Calculated properties

[r²SCAN] RbPO3 (Pnma): mean atomic volume = 17.7 Å³ per atom; vs measured: RbPO3 (P21/c): volume = 16.50 Å³/atom (diffraction)
[r²SCAN] tetragonal Pt2YCa (P4/mmm): mean atomic volume = 21.1 Å³ per atom